Simulation summary

YCdNS (R-3m) was studied in DFT (LDA), where its conduction-band effective mass equals 0.18 m0.
AlIn3N2PAs (P1) (-3% uniaxial strain along [001]) was studied in DFT-HSE06, where its calculated bandgap equals 0.97 eV.
Within DFT-PBEsol, ZnReO3 (R-3) (remark: without LO-TO splitting) is found to have a top zone-centre optical mode of 753 1/cm.
IrCuAl2 (P4/mmm) was studied in DFT-PBEsol (remark: without LO-TO splitting), where its top zone-centre optical mode equals 398 1/cm.
Within OFR2, RhNi2Co3 (P4/mmm) (remark: doubtful: it includes the strain energy of another functional's geometry) is found to have a formation enthalpy of 0.06 eV atom⁻¹.
Cs3Au2Br (Immm) was studied in DFT-PBEsol, where its static dielectric constant ε0 equals 6.4.
Within rev-vdW-DF2, Ba4PbTe5 (I4/mmm) is found to have a min. optical phonon freq. at Γ (imag. as negative) of -51.49 1/cm.
Within DFT (LDA), RuPdNi2 (P4/mmm) (on the lattice of MnPdNi2) is found to have a mean density of states in a window of roughly ±0.2 eV centred on EF of 1.519 states/eV per atom, a mean carrier speed at the Fermi energy of 2.890 10⁵ m/s and a maximum site-projected spin moment of 0.000 μ_B.
Within DFT-HSE06, Ag4Au2TaNbSe7S (Pm) is found to have a calculated bandgap of 2.03 eV.
Within DFT-HSE06, YZrPd2Sb2 (P-3m1) is found to have a formation enthalpy of -1.07 eV atom⁻¹.
ordered Zn0.5Hg0.5Se (Cm) (-1% axial strain in the [001] direction) was studied in MACE-MPA-0 (machine-learned potential), where its average volume per atom equals 27.0 Å^3/atom.
Measurements on Zn2GeO4 (R-3) find a volume of 13.41 Å³/atom (diffraction). Within DFT-HSE06, Zn2GeO4 (Cmmm) is found to have an average volume per atom of 10.5 Å^3/atom.
HgSc2SeTe3 (P1) was studied in optPBE-vdW, where its formation enthalpy equals -0.81 eV atom⁻¹.
Within DFT-PBEsol, Ga3Al2AsSb4 (R3m) is found to have a mean density of states in a window of roughly ±0.2 eV centred on EF of 0.037 states/eV per atom.
Within DFT-PBEsol, Sc2GeS (R-3m) is found to have an average volume per atom of 18.7 Å^3/atom.
ZrNbGaC (P6_3mc) was studied in DFT-PBEsol, where its formation enthalpy equals -0.72 eV atom⁻¹.
Within DFT-r2SCAN, HfAuZn2 (F-43m) is found to have a crystallographic density Dx of 12.63 g/cc, a mean NN distance of 2.785 Å, an a of 6.432 Å and an average of the 8 shortest interatomic distances from the Au site of 2.785 Å.
Within MACE-MPA-0 (machine-learned potential), Cs2ZnF5 (P4/mmm) (+1% biaxial strain parallel to (001)) (remark: without LO-TO splitting) is found to have a top zone-centre optical mode of 439 1/cm.
Within SOGGA, ZrTiGe2Si2 (C2/m) (remark: doubtful: it includes the strain energy of another functional's geometry) is found to have a formation enthalpy of -0.48 eV atom⁻¹.
MgCd2S3 (I-4m2) (+0.5% axial strain in the [001] direction) was studied in DFT-PBEsol, where its calculated minimum direct band gap equals 1.633 eV.
Within DFT-HSE06, chalcopyrite CuBSe2 (I-42d) (-3% biaxial strain parallel to (100)) is found to have a calculated bandgap of 2.16 eV.
Within DFT-HSE06, MgCd3Hg2S6 (P3m1) (+1.6% axial strain in the [11-20] direction) (remark: without LO-TO splitting) is found to have a top zone-centre optical mode of 364 1/cm.
KZn4P2As (P4/mmm) was studied in DFT-HSE06, where its average volume per atom equals 21.2 Å^3/atom.
KNa2AsO4 (I-42m) was studied in PET-OMAD-S (machine-learned potential), where its B0 equals 41 GPa.